First-principles data

Q: What does PBEsol give for bcc vanadium?
A: The bulk resistivity at room temperature is 24.1 uOhm cm.
In experiments on it, the resistivity is 19.7 μΩ cm (polycrystal, 293 K, handbook value).

Task: estimate the r2SCAN result for Mo₄AuC₂As (No. 187) (remark: doubtful).
Answer: bulk resistivity at room temperature 106.4 uOhm cm

Q: What does r2SCAN give for BeAu₂ (No. 139)?
A: The bulk resistivity at room temperature is 8.4 uOhm cm.

Q: What does PBEsol give for NbVW (No. 129)?
A: The bulk resistivity at room temperature is 15.2 uOhm cm.

Task: estimate the r2SCAN result for Y2IrNi3 (R-3m).
Answer: bulk resistivity at room temperature 38.2 uOhm cm

Q: What does PBEsol give for Mo₃Cu (No. 71)?
A: The bulk resistivity at room temperature is 25.3 uOhm cm.

Task: estimate the r2SCAN result for ScTiN₂ (No. 166).
Answer: bulk resistivity at room temperature 15.1 uOhm cm

Q: What does r2SCAN give for ScZrInGa (No. 99)?
A: The bulk resistivity at room temperature is 40.5 uOhm cm.